{"formula": "KCmTe2", "sg": "R-3m", "xc": "r2SCAN+rVV10", "volume [Å³ per atom]": 36.1}
{"formula": "Pd6ZnAl", "sg": "Cmmm", "xc": "r²SCAN", "volume [Å³ per atom]": 14.6}
{"formula": "Ca3Ni6Sn5", "sg": "Immm, no. 71", "xc": "r²SCAN", "volume [Å³ per atom]": 18.7}
{"formula": "Sc4V2Sn3C3", "sg": "C2/c, no. 15", "xc": "r²SCAN", "volume [Å³ per atom]": 16.3}
{"formula": "AcSb", "sg": "Fm-3m, no. 225", "xc": "r2SCAN+rVV10", "volume [Å³ per atom]": 38.8}
{"formula": "Nb2IrB2", "sg": "P4/mbm, no. 127", "xc": "r²SCAN", "volume [Å³ per atom]": 12.0}
{"formula": "Zr6MnFe5", "sg": "Immm, no. 71", "xc": "r²SCAN", "volume [Å³ per atom]": 17.1}
{"formula": "Ba2Cu2NiF12", "sg": "P-1, no. 2", "xc": "r2SCAN+U", "volume [Å³ per atom]": 13.2}
{"formula": "CaLa5Ag4", "sg": "P4/mmm, no. 123", "xc": "r²SCAN", "volume [Å³ per atom]": 30.6}
{"formula": "AgGa", "sg": "Pmmn, no. 59", "xc": "r²SCAN", "volume [Å³ per atom]": 17.0, "experiment": "AgGa (Pm-3m): volume = 15.94 Å³/atom (diffraction)"}
{"formula": "Sc6Rh5Pd", "sg": "Immm, no. 71", "xc": "r²SCAN", "volume [Å³ per atom]": 16.8}
{"formula": "NaAsI3", "sg": "C2/m, no. 12", "xc": "r2SCAN+rVV10", "volume [Å³ per atom]": 39.2}